{"formula": "SbAuNiSn", "sg": "#156", "xc": "PET-OMat-S (machine-learned potential)", "Voigt–Reuss–Hill shear modulus [GPa]": 32.70, "polycrystalline Young's modulus (Hill) [GPa]": 87.64, "single-crystal elastic constant C11 [GPa]": 129.7, "single-crystal elastic constant C12 [GPa]": 67.69, "single-crystal elastic constant C13 [GPa]": 68.77, "single-crystal elastic constant C33 [GPa]": 155.7}
{"formula": "M'-type YTaO4", "case": "+2% uniaxial strain along [001]", "xc": "DFT-PBEsol", "longest Y–neighbour distance in the first coordination sphere [Å]": 2.474, "average Poisson strain [%]": -0.601}
{"formula": "HfTi2N3", "sg": "P-3m1", "xc": "PET-OMAD-S (machine-learned potential)", "Voigt–Reuss–Hill shear modulus [GPa]": 154.7, "polycrystalline Young's modulus (Hill) [GPa]": 385.9, "single-crystal elastic constant C11 [GPa]": 439.8, "single-crystal elastic constant C12 [GPa]": 125.2, "single-crystal elastic constant C13 [GPa]": 185.2, "single-crystal elastic constant C33 [GPa]": 419.0}
{"formula": "Ti5VO10", "sg": "#38", "case": "+3% biaxial strain in the (001) plane, other dimensions held", "xc": "DFT-PBEsol", "net magnetic moment μ [μ_B/atom]": 0.30}
{"formula": "Li12Bi4SO11", "sg": "#38", "case": "on the lattice of Li12Au4SO11", "xc": "DFT-PBEsol", "D(E) averaged from about 0.4 eV below to about 0.4 eV above EF [states/eV per atom]": 0.241}
{"formula": "MnBiSbTe4", "case": "sheet", "xc": "SCAN", "net magnetic moment μ [μ_B/atom]": 0.71}
{"formula": "LiNbO3-type LiTaO3", "case": "-2.4% biaxial strain in the (11-20) plane", "xc": "DFT (LDA)", "theoretical VBM–CBM gap [eV]": 3.82, "lab value": "unstrained LiTaO3 (R3c): band gap 4.7 eV"}
{"formula": "BaSnGe3O9", "sg": "#188", "case": "at 8 GPa", "xc": "DFT-PBEsol", "electron band mass [m_e]": 0.39}
{"formula": "CaTiAsI", "sg": "#25", "xc": "DFT-PBEsol", "enthalpy of formation [eV/atom]": -0.59}
{"formula": "Ni2CuSn", "sg": "#156", "case": "-4.5% biaxial strain in the (0001) plane", "xc": "DFT-r2SCAN", "D(E) averaged from about 0.4 eV below to about 0.4 eV above EF [states/eV per atom]": 0.516, "strain energy [meV/atom]": 57.55, "mean in-plane normal stress in the tension-positive convention [GPa]": -15.59}
{"formula": "GeSn2C2", "sg": "#160", "xc": "DFT (LDA)", "atomic volume [A^3/atom]": 16.7}
{"formula": "PtTl4", "sg": "#229", "xc": "DFT (LDA)", "D(E) averaged from about 0.2 eV below to about 0.2 eV above EF [states/eV per atom]": 0.557}
{"formula": "Cd2AgAl", "sg": "#216", "xc": "SCAN", "D(E) averaged from about 0.2 eV below to about 0.2 eV above EF [states/eV per atom]": 0.362}
{"formula": "ordered AlTe0.25Se0.25S0.5", "sg": "#156", "xc": "optB88-vdW", "remark": "doubtful: it includes the strain energy of another functional's geometry", "enthalpy of formation [eV/atom]": -0.83}
{"formula": "PtSi", "sg": "#198", "xc": "DFT-PBE", "atomic volume [A^3/atom]": 15.2, "lab value": "PtSi (Pnma): volume 14.79 Å³/atom (diffraction)"}
{"formula": "ZrTi4Nb3N8", "sg": "#160", "case": "at 10 GPa", "xc": "DFT-r2SCAN", "volume strain εV [%]": -3.089}
{"formula": "Ta2NbN3", "sg": "#155", "case": "-1.6% biaxial strain in the (10-10) plane", "xc": "SevenNet-l3i5 (machine-learned potential)", "strain energy [meV/atom]": 12.35, "mean in-plane normal stress in the tension-positive convention [GPa]": -11.29}
{"formula": "NaLaVO4", "sg": "I4mm", "case": "spins ferromagnetic", "xc": "DFT (LDA)", "net magnetic moment μ [μ_B/atom]": 0.10}
{"formula": "Ta2Ti3CN4", "sg": "Cm", "xc": "PBE+rVV10L", "remark": "doubtful: it includes the strain energy of another functional's geometry", "enthalpy of formation [eV/atom]": -1.13}
{"formula": "Cs2RbBiF6", "sg": "#225", "xc": "optB88-vdW", "theoretical VBM–CBM gap [eV]": 4.78}
{"formula": "Co3NiSi8", "sg": "#166", "case": "-1% uniaxial strain along [11-20]", "xc": "DFT-PBE", "atomic volume [A^3/atom]": 12.9}
{"formula": "2H delafossite InCuO2", "case": "at 3 GPa", "xc": "DFT-HSE06", "theoretical VBM–CBM gap [eV]": 1.66}
{"formula": "YAlN2", "sg": "#166", "xc": "DFT-PBEsol", "theoretical VBM–CBM gap [eV]": 0.57}
{"formula": "Al3P2As", "sg": "#156", "xc": "DFT-PBEsol", "orientationally averaged effective hole mass (harmonic average) [m_e]": 0.307, "Voigt–Reuss–Hill shear modulus [GPa]": 43.56, "polycrystalline Young's modulus (Hill) [GPa]": 111.0, "single-crystal elastic constant C11 [GPa]": 148.4, "single-crystal elastic constant C12 [GPa]": 53.02}